DFT results

When CaCuCN (space group P4/nmm) is calculated with vdW-DF3-opt2, the volume is 11.5 Å³ per atom.

We ran GGA-PBEsol on trigonal ordered Mg0.5Cd0.5Mn2Te3 (space group P3m1) (remark: not the ground state) and found that its volume is 31.5 Å³ per atom.

When 8H-ZnS is calculated with PET-OMat-S (machine-learned potential), the volume is 20.2 Å³ per atom. In the lab, it shows a volume of 19.71 Å³/atom (8-layer polytype, diffraction).

We ran PET-OMAD-S (machine-learned potential) on monoclinic ordered Sn0.25Si0.625Ge0.125 (space group Pm) and found that its volume is 23.6 Å³ per atom.

When orthorhombic Ru2YGeSi (space group Fmm2) is calculated with r²SCAN+SOC, the volume is 17.1 Å³ per atom.

We ran r²SCAN on Al4P2AsSb (space group Pmm2) (at 0.5 GPa) and found that its volume is 22.9 Å³ per atom.

When tetragonal Al2ZnCu4Hf (space group P4/mmm) is calculated with GGA-PBEsol, the volume is 13.7 Å³ per atom.

We ran GGA-PBEsol on orthorhombic TaWTiC3 (space group Imm2) and found that its volume is 10.3 Å³ per atom.

We ran r²SCAN on triclinic ordered Sr0.5Ca0.5Sb2 (space group P-1) and found that its volume is 31.1 Å³ per atom.

When rhombohedral Sc3SbSe2Te4 (space group R3m) is calculated with SevenNet-l3i5+D3(BJ) (machine-learned potential), the volume is 27.5 Å³ per atom.

We ran TM on cubic InBa3O (space group Pm-3m) (+2% biaxial strain parallel to (001)) and found that its volume is 33.3 Å³ per atom.

We ran HSE on cubic GaRu2V (space group Fm-3m) and found that its volume is 13.2 Å³ per atom.

We ran GGA-PBEsol on monoclinic InTlCaBr2Cl2 (space group Cm) and found that its volume is 31.4 Å³ per atom.

We ran MS2 on BaIr2As2 (space group I4/mmm) and found that its volume is 21.1 Å³ per atom.

When monoclinic BiInO4 (space group P2/c) is calculated with PET-OMAD-S (machine-learned potential), the volume is 13.1 Å³ per atom.

When tetragonal AlNb3 (space group P4/mmm) is calculated with GGA-PBEsol, the volume is 17.1 Å³ per atom.

We ran SevenNet-0 (machine-learned potential) on monoclinic Zn3AgKS3O (space group Cm) and found that its volume is 20.1 Å³ per atom.

We ran DFT-LDA on cubic PbMo3 (space group Pm-3n) and found that its volume is 16.5 Å³ per atom.

When monoclinic GaTlMg2Li2O6 (space group C2) (+1.5% biaxial strain parallel to (001)) is calculated with r²SCAN, the volume is 10.1 Å³ per atom.

We ran PET-OMat-S (machine-learned potential) on monoclinic ordered In0.25Ga0.25Al0.5Sb0.75As0.25 (space group Cm) and found that its volume is 29.9 Å³ per atom.

We ran MACE-MPA-0 (machine-learned potential) on thortveitite-type Sc2Ge2O7 and found that its volume is 12.9 Å³ per atom.

We ran DFT-LDA on rhombohedral SnPbTe2 (space group R3m) (under uniaxial strain of -2.4% in the [1-100] direction) and found that its volume is 32.1 Å³ per atom.

We ran HSEsol on tetragonal SnInAu (space group P4/nmm) and found that its volume is 22.3 Å³ per atom.

We ran PET-OMAD-S (machine-learned potential) on tetragonal YLa2Sc (space group P4/mmm) (remark: doubtful: it relaxed to a cell whose proportions differ from the given one's by over 8%) and found that its volume is 30.6 Å³ per atom.

When D022 Al3Nb (space group I4/mmm) is calculated with HSEsol, the volume is 15.5 Å³ per atom.

When monoclinic Pd4Y3LaO10 (space group Pm) (+2.4% biaxial strain parallel to (001)) is calculated with PET-MAD-S 1.6 (machine-learned potential), the volume is 13.2 Å³ per atom.

When orthorhombic ordered PbSe0.6Te0.4 (space group Immm) is calculated with GGA-PBEsol, the volume is 30.4 Å³ per atom.

When orthorhombic CdCs2Se2 (space group Ibam) is calculated with HSE, the volume is 39.4 Å³ per atom.

We ran r²SCAN+D3(BJ) on CdLa3O (space group Pm-3m) (+2% uniaxial strain along [110]) and found that its volume is 26.1 Å³ per atom.

When cubic CdPt4Ba (space group F-43m) (-1% biaxial strain parallel to (001)) is calculated with r²SCAN-L, the volume is 19.9 Å³ per atom.

We ran GGA-PBEsol on BaMg2Ge2 (space group Fmmm) and found that its volume is 24.2 Å³ per atom. As measured, BaMg2Ge2 (I4/mmm) has a volume of 24.71 Å³/atom (diffraction).

We ran PET-OMAD-S (machine-learned potential) on Ca3PbF8 (space group Pm-3m) (+0.8% biaxial strain in the (001) plane) and found that its volume is 14.4 Å³ per atom.